Calculated properties

TiBe12 (I4/mmm) by optB88-vdW -> energy of formation -0.15 eV/atom
La4Cu6MnS10 (P-1) by vdW-DF2 -> energy of formation -1.31 eV/atom
löllingite-type ruthenium diarsenide by DFT-PBEsol -> energy of formation -0.42 eV/atom
La₃CuGeSe₇ (P6₃) by vdW-DF-cx -> energy of formation -1.44 eV/atom
KEuSiS₄ (P2₁) by PBE+D3 -> energy of formation -1.36 eV/atom
Li₂WO₃(TeO₃) (P2₁/c) by LAK -> energy of formation -2.08 eV/atom
thallium gallium ditelluride (I4/mcm) by PBE+D3 -> energy of formation -0.35 eV/atom
Pd2MnSn (Fm-3m), on the r2SCAN structure by RPA (remark: from α-Mn and white Sn) -> energy of formation -0.61 eV/atom
K3CdB5O10 (P21/c) by vdW-DF3-opt2 -> energy of formation -2.37 eV/atom
vanadium oxymonochloride (Pmmn) by rev-vdW-DF2 -> energy of formation -1.95 eV/atom; vs experimental value: formation enthalpy = -609 kJ/mol, or -2.1 eV/atom (orthorhombic)
barium manganese arsenide (I4/mmm) by hybrid DFT (HSE06) -> energy of formation -0.99 eV/atom
BaMn₂Sb₂ (I4/mmm) by r²SCANh -> energy of formation -0.83 eV/atom
β-brass (CuZn) (Pm3̄m) by r²SCAN+rVV10 -> energy of formation -0.11 eV/atom; vs experimental value: formation enthalpy = -23.9 kJ/mol
alpha-aluminum(III) oxide (R3̄c) by optB86b-vdW -> energy of formation -3.23 eV/atom; vs experimental value: formation enthalpy = -400 kcal/mol (alpha, 298 K)
CeRhIn₅ (P4/mmm) by DFT-PBE -> energy of formation -0.44 eV/atom
long-period superstructure epsilon-Cu₃Sn by DFT (LDA) -> energy of formation 0.00 eV/atom; vs experimental value: Cu3Sn (orthorhombic Cu3Ti type, Pmmn): formation enthalpy = -32.8 kJ/mol
kieserite-type FeSO₄·H₂O by PBE0 -> energy of formation -1.43 eV/atom; vs experimental value: formation enthalpy = -297.3 kcal/mol for FeSO4(H2O) (szomolnokite)
barite-type barium chromate(VI) by HSE06+D3 -> energy of formation -2.30 eV/atom; vs experimental value: formation enthalpy = -342.2 kcal/mol (298 K)
dipotassium tetraborate (P1̄) by DFT-PBE -> energy of formation -2.39 eV/atom; vs experimental value: K2B4O7 (phase not stated): formation enthalpy = -3326.3 kJ/mol (298 K)
AlTi4N3 (P63/mmc) by SCAN -> energy of formation -1.66 eV/atom
iridarsenite (iridium diarsenide) by vdW-DF2 -> energy of formation -0.33 eV/atom
rock salt manganous sulfide by r²SCAN+rVV10 -> energy of formation -1.09 eV/atom; vs experimental value: formation enthalpy = -1.073 eV/atom (298 K, HF solution calorimetry)
B2 TiFe by DFT-PBEsol -> energy of formation -0.45 eV/atom; vs experimental value: formation enthalpy = -45 kJ/mol (at 298 K, by solution calorimetry)
rhombohedral LaAlO3 (R-3c) by revPBE -> energy of formation -3.09 eV/atom; vs experimental value: formation enthalpy = -1801.6 kJ/mol (perovskite, 298 K)